First-principles data

crystal & symmetry & system & measured & method & remark & result \\
\hline
C$_{7}$Si & P$\bar{4}$3m, No. 215 & temperature: 300, grain: 20, mass of: Si, mass: 12.0 & - & Boltzmann equation in r²SCAN, with Si's mass set to 12 & - & mean phonon thermal conductivity κ$_{ph}$ for 20 nm grains at room temperature from the Boltzmann transport equation with r2SCAN force constants and an altered mass for one atomic species 40.18 W/m-K \\
Hf2CS2 & R-3m & - & - & HSE06+D3 & - & mean atomic volume 17 Å3/atom \\
Al$_{4}$P$_{4}$SZn & R3m, No. 160 & temperature: 300, grain: 20 & - & Boltzmann equation in PET-MAD, on a structure that the potential relaxed and DFT didn't & - & average κ$_{L}$ at room temperature (MLIP, BTE) 24.89 W/m-K; κ$_{ph}$ at room temperature along the most thermally conductive direction, from the BTE using a machine learning potential (MLP) 29.66 W/m-K; MLIP-BTE phonon thermal conductivity at room temperature, minimised over all directions 15.35 W/m-K; max-to-min anisotropy ratio of the phonon thermal conductivity at room temperature from BTE calculations with a machine-learned force field 1.93; isotropic average of κ$_{l}$ at room temperature in the absence of isotopic disorder (MLFF-based Boltzmann transport calculation) 25.39 W/m-K; average fractional linewidth Γ/ω at room temperature from the phonon BTE with an ML potential 0.67 % \\
ordered In$_{0.5}$Al$_{0.5}$SiO$_{3}$ & I4$_{1}$/a, No. 88 & - & - & DFT (r2SCAN) & - & mean atomic volume 15 Å3/atom \\
DyLaO$_{5}$S$_{2}$Ti$_{2}$ & C2/m, No. 12 & - & - & DFT (r2SCAN) & without LO-TO splitting & top zone-centre optical mode 883 cm^-1 \\
SiTe2 & I-42d & temperature: 900, bands: hse06, carriers: electrons, doping: 19 & - & AMSET without the carriers' screening of phonons (r²SCAN's bands fitted to HSE06's, with spin-orbit coupling) & - & AMSET-predicted Seebeck coefficient α at 900 K for 10¹⁹ cm⁻³ electron doping -431 uV/K; n-type PF_max at 900 K calculated with AMSET 15.8 μW/(cm K²); AMSET-calculated best-axis power factor (PF) at 900 K, maximized over electron concentration 21.5 μW/(cm K²); AMSET n-type PF_best/PF_worst at 900 K and the optimal doping for the best axis 1.7; maximum figure of merit zT under electron doping at 900 K using an assumed lattice thermal conductivity 0.91 \\
NaPrSnS3 & P3m1 & - & - & hybrid DFT (HSE06) & 4f levels left out & theoretical energy gap 2.0 eV \\
BC$_{2}$Li$_{3}$ & P$\bar{3}$m1, No. 164 & - & - & vdW-DF-cx & - & magnetization M 0.0 μB per atom \\
CsO$_{3}$W & Pm$\bar{3}$m, No. 221 & - & - & DFT (r2SCAN) & - & compression modulus 207 GPa \\
Hf$_{3}$NO (101) surface & Fddd, No. 70 & - & - & DFT (PBEsol) & - & surface energy per unit area 1.7 J/m2 \\
BCuS$_{2}$ & R3c, No. 161 & - & - & a fit to the RPA's screening (on r²SCAN's bands) & - & screening parameter μ 1.28 Å⁻¹ \\
Ag2HgCl4 & Cmmm & (001) surface & - & r²SCAN+rVV10 & - & ionization energy 6.2 eV \\
ordered Hf$_{0.75}$Zr$_{0.25}$O$_{2}$ & I$\bar{4}$2m, No. 121 & - & - & DFT (r2SCAN) & - & degree of cancellation of the positive thermal expansivity contribution by negative-γ phonon modes at room temperature (r2SCAN meta-GGA) 0.00 % \\
HfSn3O8 & Cmmm & - & - & DFT (r2SCAN) & - & formation enthalpy -2.3 eV atom⁻¹ \\
GeMnO$_{4}$ & P2/c, No. 13 & - & - & DFT (r2SCAN) & - & theoretical energy gap 1.8 eV \\
BeGeSb$_{2}$ & I$\bar{4}$2d, No. 122 & - & - & r²SCAN+rVV10 & - & lattice contribution to the thermal conductivity at room temperature, maximized over direction (Boltzmann equation, r2SCAN functional) 38.13 W/m-K \\
AgAsO$_{3}$ & R$\bar{3}$, No. 148 & wavelength: 355, thickness: 2000, diameter: 80, bias: 5, gap: HSE06, bands: semilocal & - & HSE06, with r²SCAN's spin-orbit correction & - & theoretical photodiode band gap 2.30 eV \\
IrSbTh & F$\bar{4}$3m, No. 216 & temperature: 300 & - & DFT (r2SCAN) & - & phonon thermal conductivity along the c axis at room temperature from r2SCAN Boltzmann transport calculations 1.71 W/m-K \\
BeGeAs2 & I-42d & (102) surface & - & DFT (r2SCAN) & - & surface energy per unit area 1.0 J/m2 \\
Cu$_{2}$O$_{9}$Re$_{3}$ & P6/mmm, No. 191 & - & - & DFT (r2SCAN) & - & width of the transparency window above the lowest plasmon 0.00 eV; width of the photon-energy range with indefinite permittivity 0.23 eV; CIELAB chroma C*$_{ab}$ 33; perceptual lightness L* 74; a* -11; b* (yellowness/blueness) 31 \\
B$_{6}$CoScV (013) surface & Pmma, No. 51 & NM calculation & - & DFT (r2SCAN) & - & workfunction 4.5 eV \\
Ag$_{2}$GeTe$_{4}$Zn & I$\bar{4}$, No. 82 & temperature: 900, bands: hse06, carriers: holes, doping: 19 & - & perturbation theory (r²SCAN) & - & electronic dielectric constant supplied to AMSET 11.8 \\
GeO$_{16}$Ti$_{7}$ & Pmmm, No. 47 & - & - & hybrid DFT (HSE06) & - & mean atomic volume 10 Å3/atom \\
vanadia & P4, No. 75 & - & V2O5 (orthorhombic layered (Pmmn)): optical gap = 2.3 eV (single crystal, 300 K, transmission EELS) & hybrid DFT (HSE06) & - & theoretical energy gap 2.6 eV \\
Co$_{5}$Ge$_{5}$Hf$_{3}$Li$_{3}$Ta$_{2}$ & C2, No. 5 & temperature: 600, bands: hse06, doping: 21 & - & Boltzmann transport with scattering in proportion to the density of states (r²SCAN's bands fitted to HSE06's, with spin-orbit coupling) & - & Seebeck coefficient at 600 K and an electron concentration of 10²¹ cm⁻³ with a scattering rate proportional to the density of states -101 uV/K; thermopower at 600 K for hole doping of 10²¹ cm⁻³ in the DOS scattering model 129 uV/K \\
Mg$_{3}$MnNi$_{3}$O$_{8}$ & R$\bar{3}$m, No. 166 & - & - & r²SCAN+U & - & compression modulus 167 GPa \\
Sc3BiN & Pm-3m & - & - & DFT (PBEsol) & - & formation enthalpy -1.1 eV atom⁻¹ \\
N$_{3}$O$_{10}$RbTi & P2$_{1}$, No. 4 & - & - & r²SCAN+rVV10 & - & formation enthalpy -1.2 eV atom⁻¹ \\
GaN$_{3}$Y$_{4}$ & P6$_{3}$/mmc, No. 194 & - & - & DFT (r2SCAN) & - & theoretical energy gap 0.0 eV \\
A15 Nb$_{3}$Sb & - & wavelength: 633, thickness: 10 & - & DFT (PBEsol) & - & minimum plasma energy over polarizations 2.46 eV; ratio of the second-largest to the largest principal plasma energy 1; reflectance R at λ = 633 nm 57 %; plasmonic figure of merit −ε′/ε″ at 633 nm 0.00; perceptual lightness L* 81; a* -3 \\
Cu$_{5}$Li$_{2}$S$_{5}$ & R3m, No. 160 & - & - & DFT (r2SCAN) & - & compression modulus 64 GPa \\
Nd$_2$GeO$_5$ & P2$_1$/c, monoclinic & - & - & DFT (r2SCAN) & - & formation enthalpy -3.1 eV atom⁻¹ \\